1. MgTe [P4/nmm]: HSE06+D3 calculated band gap 1.82 eV; vs observed: MgTe (phase not stated): band gap 3.49 eV
2. Ba₃H₂Cl₄ [P2₁/m]: r2SCAN+rVV10 calculated band gap 3.68 eV
3. ZrSeS [P3m1]: HSE06+D3 calculated band gap 1.05 eV; vs observed: ZrSeS (alloy, P-3m1): band gap 1.32 eV (optical absorption)
4. AgBiHgI6 [C2]: r2SCAN+rVV10 calculated band gap 1.30 eV